Simulation summary

## AgMgHBr2 (P2/m)
r2SCAN results
remark: doubtful
hole effective mass mh* harmonically averaged over directions: 0.917 m_0

## Cs2AgAlI6 (P4/mmm)
PBE results
DOS near EF (about ±0.2 eV): 0.125 states/eV per atom

## SnGe (P63/mmc)
PBEsol results
remark: doubtful: it relaxed to a cell whose proportions differ from the given one's by over 8%
ΔEf: 0.2 eV/atom

## CuAu-ordered InGaSb2
revPBE results
ΔEf: -0.2 eV/atom

## elemental iron (Fm-3m)
PET-OMat-S (machine-learned potential) results
volume: 10 Å^3/atom
expt.: volume = 11.58 Å³/atom (diffraction)

## Ti6VSiC4 (P-6m2)
SevenNet-l3i5 (machine-learned potential) results
ΔEf: -0.7 eV/atom

## LiMg7 (P-6m2)
CHGNet 0.3.0 (machine-learned potential) results
lowest ω_opt(Γ) (< 0 if imaginary): 67.54 cm^-1

## wurtzite MgO (P63mc)
PBEsol results
volume: 12 Å^3/atom
expt.: MgO (Fm-3m): volume = 9.34 Å³/atom (diffraction)

## half-Heusler YNiSb
r2SCAN results
Voigt–Reuss–Hill shear modulus: 60.87 GPa
Hill Young's modulus EH: 151.4 GPa
elastic modulus C11: 204.0 GPa
elastic modulus C12: 45.42 GPa
elastic modulus C44: 50.95 GPa

## IrAl (Pm-3m), with the lattice vectors of NiAl
PBE results
calculated bandgap: 0.0 eV

## Sr2TiFeO6 (Fm-3m)
PBEsol results
remark: doubtful
longitudinal wave speed cL in a polycrystal: 7.872 km s⁻¹
isotropic aggregate VS: 4.570 km s⁻¹
Debye temperature derived from elastic moduli: 678.1 K

## zirconium(III) bromide (P63/mcm), +2.4% (11-20) biaxial strain
r²SCAN+D3(BJ) results
volume: 32 Å^3/atom

## PtAgCu4 (Cm)
PET-OMat-S (machine-learned potential) results
ΔEf: 0.0 eV/atom

## Sn2CGe (R3m)
PBE results
ΔEf: 0.6 eV/atom

## Fe3Si (Pm-3m), on the lattice of Fe3Ge
LDA results
DOS near EF (about ±0.2 eV): 1.164 states/eV per atom
mean Fermi velocity ⟨vF⟩: 1.830 10⁵ m/s
DOS spin polarization near EF: -42.74 %
maximum spin magnetic moment on a single atom: 1.895 μB
expt.: unstrained Fe3Si (Cu2MnAl type, Fm-3m): ordered moment = 2.15 μB (for Fe, Fe II site)

## V2TaMoS8 (P-6m2), +2.25% (0001) biaxial strain
revTPSS results
net magnetic moment μ: 0.2 Bohr magnetons per atom

## Sc3AlN4 (Pmmm)
GW (G0W0@PBEsol) results
calculated bandgap: 1.2 eV

## Sc3Al2N5 (C2/m), +1.5% [100] uniaxial strain
PBEsol results
lattice parameter along the a axis: 10.22 angstrom
b: 3.042 angstrom
lattice parameter c: 7.496 angstrom
theoretical density: 4.223 g/cc
mean nearest-neighbour (NN) spacing: 2.117 angstrom
minimum first-shell distance around Al: 2.081 angstrom

## AuCu3-type LuGa3
BLYP results
volume: 20 Å^3/atom
expt.: volume = 18.11 Å³/atom (diffraction)

## W4S7Se (Cm)
r²SCAN+rVV10 results
remark: doubtful: it includes the strain energy of another functional's geometry
ΔEf: -0.9 eV/atom

## tetragonal lanthanum oxide chloride
PET-OMat-S+D3(BJ) (machine-learned potential) results
elastic modulus C44: 30.31 GPa
Poisson's ratio from the Hill-averaged bulk and shear moduli: 0.300
longitudinal wave speed cL in a polycrystal: 4.742 km s⁻¹
isotropic aggregate VS: 2.535 km s⁻¹
Debye temperature derived from elastic moduli: 314.6 K

## HfMn3Fe3SiGe5 (P2), +1.6% (100) biaxial strain
PBEsol results
calculated bandgap: 0.0 eV

## Sr2TiSnO6 (Fm-3m), -1% (001) biaxial strain
PBEsol results
calculated direct band gap: 3.193 eV

## AlGa5P6 (Cm)
AM05 results
calculated bandgap: 1.6 eV

## WZrN2 (P63/mmc)
PBE results
DOS near EF (about ±0.2 eV): 0.480 states/eV per atom

## IrCuAl4 (P4/mmm)
r2SCAN results
volume: 17 Å^3/atom

## ZrTi3Se8 (P-4m2), +2% (100) biaxial strain
MACE-MPA-0 (machine-learned potential) results
E_strain: 2.821 meV/atom
average in-plane stress (tensile positive): 0.884 GPa

## L10 TiGa (P4/mmm), -1.2% (001) biaxial strain
PBEsol results
remark: without LO-TO splitting
maximum zone-center phonon frequency (no LO-TO splitting): 275 cm^-1

## D03-ordered triiron aluminide
PBE results
volume: 12 Å^3/atom

## W3MoGe2Si6 (C2/m), -3% (100) biaxial strain, out-of-plane dimension fixed
r2SCAN results
calculated bandgap: 0.0 eV

## NbW2Mo (C2/m), C2/m ordering, 67% unlike pairs
PBEsol results
ΔEf: -0.1 eV/atom

## Mn2CoNi (P4/mmm), shear strain of +2.4% between the [100] and [001] directions
PBEsol results
net magnetic moment μ: 2.2 Bohr magnetons per atom